Task: estimate the r²SCAN result for trigonal RbSn(SO4)2 (P-3, no. 147).
Answer: in-plane electron effective mass m*_ab 1.7 m_e and effective electron mass in the c direction 2.5 m_e

Q: What does r2SCAN+U give for orthorhombic Rb2NaMoOF5 (Fmm2, no. 42)?
A: The effective electron mass in the c direction is 7.8 m_e and the electron effective mass along the a axis is 8.7 m_e.

Q: What does r²SCAN give for monoclinic ErTmO2Se (P2_1/m, no. 11)?
A: The electron effective mass at 16° from the c axis is 0.49 m_e, the electron effective mass along b is 0.93 m_e and the effective mass of conduction electrons along a direction inclined 16° to the reciprocal lattice vector a* is 1.2 m_e.

Q: What does r²SCAN give for TlAg6F12 (R-3)?
A: The in-plane electron effective mass m*_ab is 6.0 m_e and the effective electron mass in the c direction is 12 m_e.

Task: estimate the r2SCAN+rVV10 result for orthorhombic Tl2CdBr4 (Pbam, no. 55).
Answer: effective electron mass in the c direction 0.33 m_e, electron effective mass along the a axis 1.3 m_e and electron effective mass along b 3.1 m_e

Task: estimate the r²SCAN result for Na2LiAuSe2 (Ibam).
Answer: electron effective mass along the a axis 0.41 m_e, effective electron mass in the c direction 0.56 m_e and electron effective mass along b 1.1 m_e

Q: What does r2SCAN+U+rVV10 give for YAgMnCl6 (P-31c)?
A: The in-plane electron effective mass m*_ab is 1.6 m_e and the effective electron mass in the c direction is 1.5 m_e.

Task: estimate the r2SCAN+rVV10 result for rhombohedral Rb4Np3PuSe8 (R-3m, no. 166).
Answer: in-plane electron effective mass m*_ab 5.0 m_e

Q: What does r2SCAN+rVV10 give for BaZnMnSe3 (Cmcm)?
A: The electron effective mass along the a axis is 0.29 m_e, the electron effective mass along b is 0.91 m_e and the effective electron mass in the c direction is 1.3 m_e.

Task: estimate the r2SCAN+U+rVV10 result for monoclinic Mn2Cl3F (C2/m, no. 12).
Answer: electron effective mass along b 0.84 m_e

Q: What does r2SCAN+rVV10 give for monoclinic HoICl2 (C2/m, no. 12)?
A: The electron effective mass along [101] is 0.68 m_e, the electron effective mass along b is 0.73 m_e and the effective mass of electrons at an angle of 3° to [10−1] is 2.2 m_e.

Q: What does r2SCAN+U give for Na3Ni5O10 (P-1)?
A: The effective mass of electrons at an angle of 22° to [1−1−1] is 1.4 m_e, the effective mass of electrons at an angle of 24° to [111] is 3.4 m_e and the effective mass of electrons at an angle of 16° to [01−1] is 5.8 m_e.

Q: What does r2SCAN+rVV10 give for rhombohedral ordered MgTe0.75Se0.25 (R3m, no. 160)?
A: The in-plane electron effective mass m*_ab is 0.24 m_e and the effective electron mass in the c direction is 0.26 m_e.

Task: estimate the r2SCAN+rVV10 result for Ga2TeSeS (Cc).
Answer: electron effective mass m_e* at 16° from a 0.28 m_e, m_e* (16° from c*) 0.30 m_e and electron effective mass along b 0.56 m_e

Task: estimate the r2SCAN+U result for LaCrF7 (P21/c).
Answer: electron effective mass along the a axis 12 m_e and electron effective mass along b 27 m_e

Task: estimate the r2SCAN+rVV10 result for tetragonal Ba4TiSb4 (P4_2/nmc, no. 137).
Answer: in-plane electron effective mass m*_ab 0.97 m_e and effective electron mass in the c direction 1.1 m_e

Q: What does r2SCAN+rVV10 give for rhombohedral Na4BaSb2 (R-3m, no. 166)?
A: The in-plane electron effective mass m*_ab is 0.43 m_e and the effective electron mass in the c direction is 0.32 m_e.

In the lab, SnSe2 (P-3m1) shows an electron mass of 0.4 m_e (trigonal).
Q: What does r2SCAN+rVV10 give for CdI2-type tin diselenide?
A: The in-plane electron effective mass m*_ab is 0.31 m_e and the effective electron mass in the c direction is 0.49 m_e.

Q: What does r²SCAN give for Rb2GaF5 (P4/mmm)?
A: The in-plane electron effective mass m*_ab is 0.57 m_e and the effective electron mass in the c direction is 0.59 m_e.

Q: What does r²SCAN give for monoclinic K2Sr3Si3O10 (C2/c, no. 15)?
A: The electron effective mass m_e* at 2° from a is 0.44 m_e, the electron effective mass along b is 0.45 m_e and the m_e* (2° from c*) is 0.47 m_e.

Q: What does r2SCAN+rVV10 give for tetragonal Sr4Bi2O (I4mm, no. 107)?
A: The in-plane electron effective mass m*_ab is 0.19 m_e and the effective electron mass in the c direction is 0.91 m_e.

Q: What does r²SCAN give for triclinic Sr4TiN4 (P-1, no. 2)?
A: The effective mass of electrons at an angle of 22° to [10−1] is 0.40 m_e, the m_e* at 25° from the (010) plane normal is 0.56 m_e and the effective mass of electrons at an angle of 9° to [111] is 0.75 m_e.

Q: What does r²SCAN give for tetragonal Sr3Ag2Fe2O5S2 (I4/mmm, no. 139)?
A: The in-plane electron effective mass m*_ab is 16 m_e.

Q: What does r2SCAN+rVV10 give for C8H10Br3NO8Pb (P-1)?
A: The effective mass of electrons at an angle of 12° to [1−10] is 0.83 m_e, the effective mass of electrons at an angle of 7° to [101] is 4.2 m_e and the effective mass of electrons at an angle of 13° to [11−1] is 17 m_e.

Task: estimate the r²SCAN result for rhombohedral SrCeN2 (R-3m, no. 166).
Answer: in-plane electron effective mass m*_ab 12 m_e and effective electron mass in the c direction 4.7 m_e

Q: What does r²SCAN give for orthorhombic ZrSnO4 (Cmmm, no. 65)?
A: The effective electron mass in the c direction is 0.37 m_e, the electron effective mass along the a axis is 0.40 m_e and the electron effective mass along b is 0.49 m_e.

When InSe (R3m) is measured, the electron mass is 0.124 m_e (layered, single crystal, in the basal plane, 4 K, oscillatory magnetoabsorption with nonparabolicity fit) and the electron mass is 0.081 m_e (layered, along c, cyclotron resonance).
Task: estimate the r2SCAN+rVV10 result for gamma-indium monoselenide (R3m, no. 160).
Answer: in-plane electron effective mass m*_ab 0.15 m_e and effective electron mass in the c direction 0.095 m_e

Q: What does r2SCAN+U give for ZnVF6 (P-1)?
A: The electron effective mass m_e* at 6° from a is 9.5 m_e and the m_e* at 17° from the (010) plane normal is 11 m_e.

Task: estimate the r2SCAN+rVV10 result for Sr4SeS3 (P4/mmm).
Answer: in-plane electron effective mass m*_ab 0.41 m_e and effective electron mass in the c direction 0.43 m_e

Q: What does r2SCAN+rVV10 give for triclinic C14H26N4O8S (P1, no. 1)?
A: The effective mass of electrons at an angle of 32° to [101] is 5.3 m_e, the effective mass of electrons at an angle of 19° to [10−1] is 11 m_e and the electron effective mass at 12° from the b axis is 25 m_e.

Task: estimate the r²SCAN result for RbBeAsO4 (Pna21).
Answer: electron effective mass along b 0.50 m_e, effective electron mass in the c direction 0.51 m_e and electron effective mass along the a axis 0.54 m_e

Q: What does r2SCAN+U give for rhombohedral BaNi(CO3)2 (R-3, no. 148)?
A: The in-plane electron effective mass m*_ab is 3.6 m_e.